{"formula": "SbTaO4", "sg": "Pmn2_1, orthorhombic", "xc": "SevenNet-l3i5 (machine-learned potential)", "volume [Å³/atom]": 14, "measured": "SbTaO4 (Pnna): volume 13.37 Å³/atom (diffraction)"}
{"formula": "Ag4FCl3", "sg": "P4/mmm, tetragonal", "case": "+1% (110) biaxial strain, out-of-plane dimension fixed", "xc": "GFN1-xTB (tight binding)", "mean electron mass [m_e]": 0.94}
{"formula": "SrHfO3", "sg": "P4mm, tetragonal", "xc": "r2SCAN", "remark": "doubtful", "hole mass (harmonic mean over directions) [m_e]": 1.245}
{"formula": "VTa2C3", "sg": "P-3m1, trigonal", "xc": "r2SCAN", "density [g/cm³]": 11.87, "mean distance to the nearest neighbour [Å]": 2.173, "lattice constant a [Å]": 3.107, "lattice constant c [Å]": 7.514, "mean distance from the V site to its 6 nearest neighbours [Å]": 2.140}
{"formula": "LuSi2TaO8", "sg": "I-4, tetragonal", "case": "biaxially strained by +1.2% in the (001) plane", "xc": "PBEsol", "calculated band gap [eV]": 3.2}
{"formula": "YAlN2", "sg": "P3m1, trigonal", "xc": "PBE", "hole mass (harmonic mean over directions) [m_e]": 1.835}
{"formula": "AuCu", "sg": "Pm-3m, cubic", "xc": "EAM (force field)", "volume [Å³/atom]": 14, "measured": "AuCu (P4/mmm): volume 14.39 Å³/atom (diffraction)"}
{"formula": "TaWMo", "sg": "Fmm2, orthorhombic", "case": "-1.5% uniaxial deformation along [100]", "xc": "PBE", "volume [Å³/atom]": 17}
{"formula": "ZrHf2Nb2N5", "sg": "R3m, rhombohedral", "xc": "PET-OMAD-S (machine-learned potential)", "volume [Å³/atom]": 11}
{"formula": "InSbTe3", "sg": "R3m, rhombohedral", "xc": "PBEsol+D3(BJ)", "remark": "doubtful", "density of states within about 0.2 eV of the Fermi level [states/eV per atom]": 0.166}
{"formula": "CdSn3O4", "case": "nanosheet", "xc": "HSE06@PBE", "calculated smallest direct gap [eV]": 2.269}
{"formula": "Li2TiWO6", "sg": "R3, rhombohedral", "xc": "PET-OMAD-S (machine-learned potential)", "shear modulus (Hill average) [GPa]": 68.72, "Young's modulus (Hill average) [GPa]": 172.4, "elastic constant C11 [GPa]": 213.4, "elastic constant C12 [GPa]": 56.76, "elastic constant C13 [GPa]": 69.15, "elastic constant C33 [GPa]": 240.1}
{"formula": "Na2BiNbO6", "sg": "R3", "xc": "MACE-MPA-0 (machine-learned potential)", "volume [Å³/atom]": 13}
{"formula": "tetragonal CsO2", "sg": "I4/mmm", "case": "-1% biaxial strain in the (001) plane", "xc": "LDA", "density of states within about 0.2 eV of the Fermi level [states/eV per atom]": 2.077, "mean Fermi velocity [10⁵ m/s]": 1.106, "energy relative to the unstrained cell [meV/atom]": 1.049, "mean in-plane stress, positive in tension [GPa]": -0.879}
{"formula": "NbAl5", "sg": "P6_322, hexagonal", "case": "-1.6% uniaxial deformation along [0001]", "xc": "AM05", "energy relative to the unstrained cell [meV/atom]": 1.669, "uniaxial stress, positive in tension [GPa]": -2.436}
{"formula": "CdSiNSb", "sg": "P3m1, trigonal", "case": "-0.75% uniaxial deformation along [1-100]", "xc": "MACE-MPA-0 (machine-learned potential)", "lowest optical phonon at the zone centre (negative if imaginary) [cm⁻¹]": 66.15}
{"formula": "Al5N4As", "sg": "I-4", "xc": "PBEsol", "density [g/cm³]": 3.602, "mean distance to the nearest neighbour [Å]": 1.957, "lattice constant a [Å]": 7.234, "lattice constant c [Å]": 4.684, "mean distance from the N site to its 4 nearest neighbours [Å]": 1.932}
{"formula": "ordered Ba0.5Sr0.5O", "sg": "R-3m, rhombohedral", "xc": "PBEsol+D3(BJ)", "remark": "without LO-TO splitting", "top optical phonon [cm-1]": 416}
{"formula": "beta-GaAlO3", "sg": "C2/m, monoclinic", "case": "biaxially strained by +1.2% in the (010) plane", "xc": "HSE06@PBE", "calculated smallest direct gap [eV]": 4.923, "measured": "GaAlO3 (alloy, R-3c): band gap 6.45 eV (film, XPS energy-loss onset)"}
{"formula": "Mg5ZnO6", "sg": "C2/m, monoclinic", "case": "under +1.5% shear between [001] and [010]", "xc": "PBEsol+U", "mean electron mass [m_e]": 0.33}
{"formula": "cubic perovskite AgTaO3", "case": "biaxially strained by -2% in the (001) plane", "xc": "CHGNet 0.3.0 (machine-learned potential)", "volume [Å³/atom]": 12, "measured": "unstrained AgTaO3 (R3c): volume 12.10 Å³/atom (diffraction)"}
{"formula": "TiWO5", "sg": "C2", "xc": "r2SCAN", "mean distance from the Ti site to its 6 nearest neighbours [Å]": 1.981}
{"formula": "CoAg2Cu", "sg": "Pmm2, orthorhombic", "case": "biaxially strained by -1.5% in the (001) plane", "xc": "PBEsol", "longest distance from Co to its first shell of neighbours [Å]": 2.839, "strain normal to the (001) plane [%]": 1.914}
{"formula": "rhombohedral BiFeO3", "sg": "R3c, rhombohedral", "case": "at p = 8 GPa", "xc": "HSE06", "net moment [μB/atom]": 0.0, "measured": "BiFeO3 (perovskite): saturation moment per atom 0.01 μB (in a saturating field, 5 K, weak ferromagnetism of canted antiferromagnet, epitaxial film, SQUID magnetometry)"}
{"formula": "Ga7P4As3", "sg": "Cm, monoclinic", "xc": "PBE", "remark": "doubtful: it includes the strain energy of another functional's geometry", "energy of formation [eV/atom]": -0.4}
{"formula": "Sr3MgNb2O9", "sg": "P-3m1, trigonal", "xc": "revPBE", "energy of formation [eV/atom]": -2.8}
{"formula": "Li2MgMnPd4", "sg": "R-3m, rhombohedral", "xc": "PBEsol", "net moment [μB/atom]": 0.6}
{"formula": "Sr2Co2O5", "sg": "P4/mmm, tetragonal", "case": "spin-paired calculation", "xc": "PBEsol", "volume [Å³/atom]": 12, "measured": "Sr2Co2O5 (Ima2): volume 13.36 Å³/atom (diffraction)"}
{"formula": "delta-MoN", "sg": "P6_3mc, hexagonal", "case": "-3% uniaxial deformation along [1-100]", "xc": "optB88-vdW", "remark": "doubtful: the cells may differ in a second way, such as a distortion that only some of them made, so their differences needn't come from the stated change", "density of states within about 0.4 eV of the Fermi level [states/eV per atom]": 0.419}
{"formula": "AlB2N3", "sg": "C2/m, monoclinic", "case": "at p = 0.5 GPa", "xc": "HSE06@PBE", "calculated smallest direct gap [eV]": 4.440}
{"formula": "GeAsSe", "case": "sheet", "xc": "revPBE", "calculated band gap [eV]": 2.0}
{"formula": "PtSn4", "sg": "Ccce, orthorhombic", "xc": "PBE", "volume [Å³/atom]": 25, "measured": "volume 23.39 Å³/atom (diffraction)"}